Calculated properties

- B2 PdCu, biaxial ε<sub>∥</sub> = +1.5%, (110) plane: PET-OMAD-S (machine-learned potential) volume 13 Å³ per atom [observed: unstrained PdCu (Pm-3m): volume = 13.34 Å³/atom (diffraction)]
- Cu<sub>3</sub>VSe<sub>4</sub> (I-43m): GGA-PBEsol volume 17 Å³ per atom
- CaGe (Cmcm): PET-OMat-S (machine-learned potential) volume 25 Å³ per atom
- HfZrC2 (R-3m): GGA-PBEsol volume 12 Å³ per atom
- half-Heusler TiNiSn (F-43m): GGA-PBEsol volume 17 Å³ per atom [observed: volume = 17.47 Å³/atom (diffraction)]
- Mo<sub>3</sub>Ag (Cmmm): GGA-PBEsol volume 16 Å³ per atom
- TaVW2 (P4/mmm): GGA-PBEsol volume 15 Å³ per atom
- wurtzite ZnO, +1.5% axial strain in the [0001] direction: GGA-PBEsol volume 12 Å³ per atom [observed: unstrained ZnO (P63mc): volume = 11.90 Å³/atom (298 K, diffraction)]
- rock-salt LaSb (Fm-3m): PET-OMat-S (machine-learned potential) volume 35 Å³ per atom [observed: volume = 33.93 Å³/atom (diffraction)]
- Si<sub>3</sub>C<sub>5</sub> (P-43m): Tersoff (force field) volume 10 Å³ per atom
- zinc-blende InP (F-43m), at 2 GPa: GFN1-xTB (tight binding) volume 26 Å³ per atom [observed: InP (F-43m) at ambient pressure: volume = 25.03 Å³/atom (diffraction)]
- rock-salt TaC (Fm-3m): GGA-PBEsol volume 11 Å³ per atom [observed: volume = 11.04 Å³/atom (diffraction)]